First-principles data

When SbNS₂Cl₆ (space group Immm) is calculated with SOGGA11-X, the calculated lowest direct bandgap is 4.780 eV.

We ran SevenNet-0+D3(BJ) (machine-learned potential) on TaF3Br (space group C2/m) (remark: doubtful: it relaxed to a cell whose proportions differ from the given one's by over 8%) and found that its G_Hill is 7.32 GPa, its E_Hill is 19.48 GPa and its Voigt-Reuss-Hill Poisson ratio ν_VRH is 0.330.

When Ta₂TiGe₆ (space group C222) (ε_[001] = +1.6%, uniaxial) is calculated with r²SCAN, the cell length a is 4.923 angstrom, the unit cell dimension b is 8.544 angstrom, the length of lattice vector c is 6.874 angstrom, the calculated density is 9.713 g/cc, the average nearest-neighbor distance is 2.685 angstrom and the shortest center-to-vertex distance in the Ge coordination polyhedron is 2.677 angstrom.

When Ga₃AlIn₂Se₆ (space group P1) (ordered, space group P1) is calculated with HSE06+D3(BJ), the calculated band gap is 1.65 eV.

We ran HSE on YFe₂O (space group Imma) (ε_[010] = -1.5%, uniaxial) and found that its calculated band gap is 0.00 eV.

We ran r2SCAN+D3(BJ) on W2V2S5Te3 (space group P3m1) and found that its calculated density is 6.905 g/cc, its average nearest-neighbor distance is 2.465 angstrom, its cell length a is 3.307 angstrom, its length of lattice vector c is 25.72 angstrom and its mean bond length between the V site and its 6 nearest neighbours is 2.511 angstrom.

When Ni₂Pt₂CoRu₃ (space group Pmmm) is calculated with r²SCAN (remark: doubtful: it includes the strain energy of another functional's geometry), the E_form is 0.07 eV atom⁻¹.

When double perovskite PtCoLa₂O₆ (ferromagnetic) is calculated with GGA-PBEsol, the cell length a is 5.450 angstrom, the unit cell dimension b is 5.786 angstrom, the length of lattice vector c is 9.475 angstrom, the calculated density is 8.499 g/cc, the average nearest-neighbor distance is 2.097 angstrom and the cell angle beta (conventional cell) is 124.8 °. Experimentally, PtCoLa2O6 (monoclinic double perovskite, P21/c) has a = 5.571, b = 5.672, c = 7.888 Å (12 K, P21/n setting, neutron powder diffraction, on the paper's own axes).

When Pt₃CoY₂Si₄ (space group P4̄m2) is calculated with r²SCAN, the c13 is 136.6 GPa, the c33 is 242.1 GPa, the c44 is 75.46 GPa, the maximum local spin moment is 1.158 Bohr magnetons, the Voigt-Reuss-Hill Poisson ratio ν_VRH is 0.325 and the longitudinal sound velocity vl (polycrystalline) is 5.126 km/s.

When MoTaN₂ (space group Pmm2) (Pmm2 ordering, 50% unlike pairs) is calculated with HSE, the density of states within about 0.4 eV of the Fermi energy is 0.314 states/eV per atom.

When Ba₄SiGe₃ (space group Cm) (ε_[010] = +1.6%, uniaxial) is calculated with rMS-RPBEl, the density of states within about 0.2 eV of the Fermi energy is 0.275 states/eV per atom.

When NaCuHgSiS4 (space group I-4) is calculated with r²SCAN, the E_form is -0.68 eV atom⁻¹.

When Pb2FeTaO6 (space group P4/mmm) is calculated with r²SCAN (remark: not the ground state), the cell length a is 3.984 angstrom, the length of lattice vector c is 8.103 angstrom, the calculated density is 9.646 g/cc, the average nearest-neighbor distance is 2.121 angstrom, the shortest center-to-vertex distance in the Fe coordination polyhedron is 1.992 angstrom and the maximum first-shell bond length around iron is 2.073 angstrom.

We ran WC on WPbO₄ (space group I4₁/amd) and found that its average volume per atom is 17.1 Å³/atom. In the lab, WPbO4 (I41/a) shows a volume of 14.87 Å³/atom (1 K, diffraction).

We ran GGA-PBEsol on Ir2Pt2Cu3 (space group C2/m) (remark: without LO-TO splitting) and found that its highest phonon wavenumber at q = 0 (without LO–TO splitting) is 241 1/cm.

We ran r²SCAN on Ba2CoZnO2S2 (space group P3m1) (on the lattice of Sr2CoZnO2S2) and found that its strong optical absorption onset E_onset at 10 μm⁻¹ is 3.303 eV, its R(589 nm) is 16.59 %, its refractive index at 589 nm is 2.350, its optical constant k at λ = 589 nm is 0.215, its refractive index at 193 nm is 2.210 and its optical constant k at λ = 193 nm is 1.154.

When Mo₂Ag₃CuTe₈ (space group F222) is calculated with GW (G0W0@r2SCAN), the calculated band gap is 0.72 eV.

We ran rVV10 on C₈H₅BrN₂O₆ (space group P1̄) (remark: doubtful) and found that its electron effective mass m* is 9.10 m_e.

When GaAlAu₄Y₆ (space group Fmmm) is calculated with HSE, the calculated band gap is 0.00 eV.

We ran r²SCAN on Cr₃V₃Ge₂ (space group R32) and found that its density of states within about 0.2 eV of the Fermi energy is 0.454 states/eV per atom.

When AgKCl₃ (space group R3̄c) (starting from the R3c structure) is calculated with r²SCAN, the average volume per atom is 25.6 Å³/atom.

We ran SG4 on Au₄PdY (space group Cmcm) and found that its average volume per atom is 17.9 Å³/atom.

When InAl₅P₂As₄ (space group P3m1) (ε_[11̄00] = +1%, uniaxial) is calculated with DD-r2SCANH, the calculated lowest direct bandgap is 2.211 eV.

When ZnB2GeN4 (space group I-42m) is calculated with GGA-PBEsol, the average volume per atom is 8.3 Å³/atom.